Calculations on intermetallic Mg3Pt2Ag [P4/mmm] with PBEsol (remark: without LO-TO splitting) yield a highest phonon wavenumber at q = 0 (without LO–TO splitting) of 318 1/cm.
Calculations on intermetallic W3NbRh2 [Fmm2] with PET-MAD-S 1.6 (machine-learned potential) yield an average volume per atom of 16.1 Å³/atom.
With r2SCAN, we obtain for CaB2HfO6 [R-3c] (-3.6% biaxial strain in the (0001) plane) an ε⊥ (normal to the (0001) plane) of 3.820 %.
Calculations on ordered Cd0.75Zn0.25Se [Cm] with PBEsol+U yield an electron effective mass of 0.07 m_e.
With PET-OMAD-S (machine-learned potential), we obtain for rhombohedral GaLaO3 [R-3c] (-3% uniaxial strain along [0001]) an average volume per atom of 11.8 Å³/atom. Experiment gives unstrained GaLaO3 (R-3c) a volume of 11.91 Å³/atom (diffraction).
Calculations on lead cadmium selenide (PbCd5Se6) [C2/m] (on the lattice of PbSn5Se6) with LDA (remark: doubtful: a control may not isolate what it is meant to, or may not be quite as described) yield a calculated minimum direct energy gap of 0.845 eV.
With LAK, we obtain for intermetallic Ag2Zn [I4/mmm] (+1.2% biaxial strain in the (100) plane) a DOS within ~0.2 eV of EF of 0.270 states/eV per atom and a Fermi velocity averaged over the Fermi surface of 11.97 10⁵ m/s.
With HSE06+D3(BJ), we obtain for Sc2In2Se5S [Cm] an average volume per atom of 24.9 Å³/atom.
Calculations on LiIn2SbTe2 [I-4m2] (-0.75% biaxial strain in the (110) plane) with PBEsol yield a calculated minimum direct energy gap of 0.351 eV.
Calculations on fluorite CaF2 (+1% uniaxial strain along [110]) with PBEsol yield an energy relative to the unstrained structure of 0.397 meV atom⁻¹ and a tension-positive uniaxial stress of 0.956 GPa.
Calculations on ordered Cs0.5Rb0.5Br [P-6m2] with r2SCAN yield a static dielectric constant ε0 of 5.0.
Calculations on Ti2MoCu [P4/mmm] with PBEsol yield a basal-plane ρλ of 8.104 10⁻¹⁶ Ω m², a ρ × λ parallel to the c axis of 9.516 10⁻¹⁶ Ω m², a polycrystalline Poisson's ratio ν (Hill average) of 0.363, a polycrystalline longitudinal sound velocity of 5.532 km/s, a transverse elastic wave velocity in the polycrystal of 2.567 km/s and a θD^el of 351.3 K.
Calculations on ordered Cs1.5K0.5Mo0.5W0.5O4 [P3m1] with DD-RSH-CAM yield a calculated minimum direct energy gap of 8.974 eV.
Calculations on cesium erbium telluride (CsErTe2) [R-3m] with HISS (remark: not the ground state) yield a maximum local spin moment of 3.016 μB.
Calculations on WCo [Pmma] with PBEsol yield a frequency of the lowest Γ-point optical mode (negative values denote imaginary frequencies) of 71.45 1/cm.
With WC, we obtain for intermetallic LaSc2Ga3 [P4/mmm] a DOS within ~0.4 eV of EF of 0.622 states/eV per atom.
Calculations on intermetallic LaAg4Al2 [I4/mmm] with PBEsol yield a DOS within ~0.2 eV of EF of 0.413 states/eV per atom, a shear modulus (VRH average) of 34.66 GPa, a VRH Young's modulus of 93.07 GPa, a C11 of 158.2 GPa, a C12 of 83.54 GPa and a C13 of 53.06 GPa.
With PBEsol, we obtain for AuK5IBr3 [Cm] a Γ-point frequency of the computational cell's topmost phonon branch of 131.6 1/cm, a formation energy referenced to the C2/m phases of K5AuI4 and K5AuBr4 of 3.393 meV atom⁻¹ and a harmonic mean of the directional hole effective masses of 3.231 m_e.
With RS-DDH, we obtain for CS14 [R-3m] (at 3 GPa) a calculated minimum direct energy gap of 3.706 eV.
With rev-vdW-DF2, we obtain for AlBP2 [Pmn2_1] a calculated minimum direct energy gap of 0.741 eV.
Calculations on Zr3MoCN3 [Amm2] with r2SCAN yield a crystal density of 7.455 g/cm3, a mean distance to the closest neighbouring atom of 2.223 angstrom, a cell length a of 3.222 angstrom, a lattice constant b of 6.409 angstrom, a c lattice constant of 9.141 angstrom and a mean distance d_avg of the 6 nearest atoms from the Mo site of 2.284 angstrom.
With RPA@r2SCAN, we obtain for Ta3S2 [I4/mmm] a heat of formation of -0.77 eV/atom.
Calculations on intermetallic TaAl2 [P4/mmm] with PET-OMat-S (machine-learned potential) yield an average volume per atom of 21.6 Å³/atom.
Calculations on ordered Sr0.25Ca0.75S [P4/mmm] with PET-OMat-S (machine-learned potential) yield an average volume per atom of 24.6 Å³/atom.
With r2SCAN, we obtain for intermetallic Ca2AuGa3 [Cm] (-0.8% uniaxial strain along [001]) a largest Ga–ligand distance in the first coordination shell of 3.322 angstrom and an avg. transverse strain εT of 0.171 %.
With BEEF-vdW, we obtain for cesium calcium arsenide (CsCaAs) [P4/nmm] a C33 of 25.75 GPa, a C44 of 6.25 GPa, a polycrystalline Poisson's ratio ν (Hill average) of 0.262, a polycrystalline longitudinal sound velocity of 2.999 km/s, a transverse elastic wave velocity in the polycrystal of 1.704 km/s and a θD^el of 166.8 K.
With r2SCAN+D3(BJ), we obtain for ordered Hf0.5Ti0.5SSe [P2/m] a Γ-point frequency of the computational cell's topmost phonon branch of 327.3 1/cm.
With r2SCAN, we obtain for Co2La2O3S2 [I4/mmm] (remark: not the ground state) a magnetic moment of 0.67 Bohr magnetons per atom.
Calculations on TiMoCu [P4/nmm] with HSE06 yield a C33 of 298.9 GPa, a C44 of 79.94 GPa, a polycrystalline Poisson's ratio ν (Hill average) of 0.285, a polycrystalline longitudinal sound velocity of 6.167 km/s, a transverse elastic wave velocity in the polycrystal of 3.379 km/s and a θD^el of 460.0 K.
With DD-RSH-CAM, we obtain for Cs2AuInH6 [Cm] a calculated minimum direct energy gap of 5.836 eV.
With HSE06, we obtain for nickel scandium germanide (Ni2ScGe2) [I4/mmm] (remark: without LO-TO splitting) a highest phonon wavenumber at q = 0 (without LO–TO splitting) of 279 1/cm.
With PET-OMAD-S (machine-learned potential), we obtain for NiCu4 [I4/m] (-2.4% biaxial strain in the (001) plane) (remark: without LO-TO splitting) a highest phonon wavenumber at q = 0 (without LO–TO splitting) of 261 1/cm.